First-principles data

Within DFT-PBE, indium (In) in No. 221 is found to have a mean atomic volume of 29 Å³/atom. Experimentally, In (I4/mmm) has a volume of 26.02 Å³/atom (diffraction).